{"compound": "tetragonal PdIr2", "space_group": "I4/mmm, No. 139", "system": "(100) face, 5.5 Å thick", "method": "PBE", "work function Φ [eV]": 4.92}
{"compound": "C49 TiSi2", "system": "(001) face, 3.6 Å thick", "method": "PBE", "work function Φ [eV]": 4.33, "measured": "TiSi2 (Fddd): work function 4.53 eV (photoemission in ultrahigh vacuum)"}